Simulation summary

δ′-NbN (space group P6_3/mmc, no. 194) | PBE | mean density of states in a window of roughly ±0.4 eV centred on E_F 0.211 states/eV per atom
GaS (space group R-3m, no. 166), isolated sheet, 2L | PBEsol+D3 | calculated min. direct gap 2.022 eV; vs observed: GaS (3-layer polytype, R-3m): band gap 2.55 eV (film, room-temperature photoluminescence)